- YNiAl₅ (space group #123): DFT-HSE06 B_0 96 GPa
- NbMoSe₃Te (space group #31): rVV10 B_0 43 GPa
- Cd₅HgS₅Se (space group #6): Stillinger-Weber (force field) B_0 60 GPa
- Zr₂CrTi₂Mn (space group #63): PET-OMat-S (machine-learned potential) B_0 120 GPa
- Al4AsSb3 (space group P3m1): MACE-MPA-0 (machine-learned potential) B_0 55 GPa
- YZr₅N₆ (space group #12): DFT-PBEsol B_0 252 GPa
- CdHgSe₂ (space group #8): DFT-PBEsol B_0 52 GPa
- Sc₄C₃ (space group #220): DFT-HSE06 B_0 121 GPa [experimental value: bulk modulus = 157 GPa]
- KAg3ZrSeS3 (space group R3m): MACE-MPA-0+D3(BJ) (machine-learned potential) B_0 31 GPa
- Zr2VN3 (space group Immm): MACE-MPA-0 (machine-learned potential) B_0 223 GPa
- FeIr₃Ga₂ (space group #123): DFT-PBEsol B_0 251 GPa
- NiAu₂Sn₄ (space group #12): PET-OMat-S (machine-learned potential) B_0 73 GPa
- Li₂Sr₂AsP (space group #26): PET-OMAD-S (machine-learned potential) B_0 41 GPa
- Rb₃Lu₂ScPo₆ (space group #12): DFT-PBEsol (remark: doubtful: it relaxed to a cell whose proportions differ from the given one's by over 8%) B_0 28 GPa
- HfZr₃Mo₂Si₄ (space group #38): DFT-r2SCAN B_0 174 GPa
- Fr₃KBr₃Cl (space group #38): DFT-PBEsol B_0 13 GPa
- Cs₄IrS₄ (space group #12): SevenNet-0 (machine-learned potential) (remark: not the ground state; doubtful: it relaxed to a cell whose proportions differ from the given one's by over 8%) B_0 14 GPa
- Ti2TaSi5Ge (space group P1): DFT-r2SCAN B_0 161 GPa
- CrAl₂ (space group #141): DFT-PBEsol B_0 118 GPa
- RbAuS₂ (space group #127): DFT-PBEsol B_0 26 GPa
- SnSiGe₂C (space group #8): PET-OMAD-S (machine-learned potential) B_0 88 GPa
- Rb4CdP2 (space group R-3m): DFT-r2SCAN B_0 16 GPa
- Cu₄Zn₂SnGeSe₈ (space group #5): MACE-MPA-0 (machine-learned potential) B_0 56 GPa
- AuInSn (space group #216): DFT (LDA) B_0 85 GPa